DFT results

PBE run on B2 CdAu (space group Pm-3m, cubic) finished: V/N = 19 Å^3/atom [measured: volume 18.30 Å³/atom (diffraction)]
PBE run on L12 Pt3Fe (remark: not the ground state) finished: V/N = 15 Å^3/atom [measured: volume 14.42 Å³/atom (diffraction)]
PBEsol run on stannite Cu2CdSnSe4 (space group I-42m), +1% biaxial strain in the (001) plane finished: V/N = 24 Å^3/atom [measured: unstrained Cu2CdSnSe4 (I-42m): volume 24.26 Å³/atom (diffraction)]
SevenNet-l3i5 (machine-learned potential) run on ZrW3C4 (space group R-3m, rhombohedral) finished: V/N = 11 Å^3/atom
Stillinger-Weber (force field) run on HgTe (space group F-43m, cubic) finished: V/N = 34 Å^3/atom [measured: volume 34.01 Å³/atom (diffraction)]
PBE+D3(BJ) run on WReS4 (space group R3m, rhombohedral), at 1.5 gigapascals finished: V/N = 17 Å^3/atom
PBE run on PdIn2Cu3Sn2 (space group Pm, monoclinic) finished: V/N = 19 Å^3/atom
vdW-DF-cx run on BaSrHf2O6 (space group P4/mmm, tetragonal), biaxial ε∥ = +1.6%, (001) plane finished: V/N = 15 Å^3/atom
SevenNet-0 (machine-learned potential) run on InGaPSb (space group Pm), +0.75% biaxial strain in the (001) plane finished: V/N = 28 Å^3/atom
PBE run on Mg2SiGeO6 (space group R3, rhombohedral) finished: V/N = 10 Å^3/atom
r²SCAN run on Ga2Al3N5 (space group I-4m2, tetragonal), at 6 gigapascals finished: V/N = 11 Å^3/atom
PBE run on Al4C2Ge (space group R3m), at 3 GPa finished: V/N = 14 Å^3/atom
r²SCAN run on WPb2 (space group P6222, hexagonal) finished: V/N = 22 Å^3/atom
rigid-ion Morse (force field) run on rutile GeO2, biaxial ε∥ = +0.5%, (001) plane finished: V/N = 9 Å^3/atom [measured: unstrained GeO2 (P42/mnm): volume 9.21 Å³/atom (diffraction)]
PBE+U run on BaEr2FeO5 (space group I4/mcm, tetragonal) finished: V/N = 14 Å^3/atom
PBEsol run on B2 CoAl, biaxial ε∥ = +1%, (001) plane finished: V/N = 11 Å^3/atom
PBE+D3(BJ) run on LiBiSCl2 (space group Cmcm, orthorhombic) finished: V/N = 21 Å^3/atom
LDA run on Zn5S2Se2Te (space group I-4m2, tetragonal) finished: V/N = 22 Å^3/atom
PBEsol run on Zr2Ti3N5 (space group Immm, orthorhombic) finished: V/N = 10 Å^3/atom
rev-vdW-DF2 run on Pb2CGe (space group P3m1, trigonal) finished: V/N = 24 Å^3/atom
MACE-MPA-0 (machine-learned potential) run on hcp Sc (space group P63/mmc) finished: V/N = 24 Å^3/atom [measured: volume 24.97 Å³/atom (diffraction)]
MACE-MPA-0 (machine-learned potential) run on fergusonite LaNbO4 (space group C2/c), -1% biaxial strain in the (010) plane finished: V/N = 14 Å^3/atom [measured: unstrained LaNbO4 (C2/c): volume 13.85 Å³/atom (diffraction)]
BLYP run on GeSiO4 (space group Cc, monoclinic), biaxial ε∥ = -1%, (100) plane finished: V/N = 15 Å^3/atom
MACE-MPA-0 (machine-learned potential) run on Zr4C3N (space group R-3m) finished: V/N = 13 Å^3/atom
PBEsol run on Cs2Sn2Cl3Br3 (space group Pmm2, orthorhombic), biaxial ε∥ = -2.4%, (001) plane finished: V/N = 35 Å^3/atom
PBE run on δ-TiH2 (space group Fm-3m) finished: V/N = 7 Å^3/atom [measured: volume 7.25 Å³/atom (diffraction)]
SevenNet-0 (machine-learned potential) run on Ga5AlAs6 (space group Cm, monoclinic), +0.8% axial strain in the [001] direction finished: V/N = 24 Å^3/atom
PBE run on Zr2CN (space group P4/mmm, tetragonal) finished: V/N = 13 Å^3/atom
MACE-MPA-0 (machine-learned potential) run on NbVO4 (space group Cmmm, orthorhombic), biaxial ε∥ = +1.5%, (001) plane (remark: not the ground state) finished: V/N = 12 Å^3/atom
SevenNet-0 (machine-learned potential) run on Cs2AuInBr6 (space group Fm-3m, cubic) finished: V/N = 35 Å^3/atom
r²SCAN run on MgSnGe2Sb4 (space group Cm, monoclinic), +1.5% axial strain in the [010] direction finished: V/N = 27 Å^3/atom
LDA run on Sn3N4 (space group I-43d) finished: V/N = 14 Å^3/atom